* beta-lead monoxide: SevenNet-l3i5+D3(BJ) (machine-learned potential) cell volume per atom 20 Å3/atom [observed: volume 19.30 Å³/atom (diffraction)]
* Al₂AsGa₂Sb₃ (P1): r2SCAN cell length a 4.272 Å, b-axis lattice constant 7.389 Å, c-axis length 7.389 Å